First-principles data

[LDA] CuHg2GaS4 (I-4) (remark: doubtful: it includes the strain energy of another functional's geometry): ΔE_f = -0.48 eV atom⁻¹
[HSE] rhombohedral KScSeTe (#160): ΔE_f = -1.63 eV atom⁻¹
[r²SCAN] tetragonal ordered Hf0.5Ti0.5O2 (#109): ΔE_f = -3.61 eV atom⁻¹; vs measured: HfTiO4 (orthorhombic alpha-PbO2 type, disordered, Pbcn): formation enthalpy -2034 kJ/mol (powder, 298 K, oxide-melt solution calorimetry with tabulated oxide enthalpies)
[SevenNet-l3i5 (machine-learned potential)] trigonal MoAlN2 (#156): ΔE_f = -0.64 eV atom⁻¹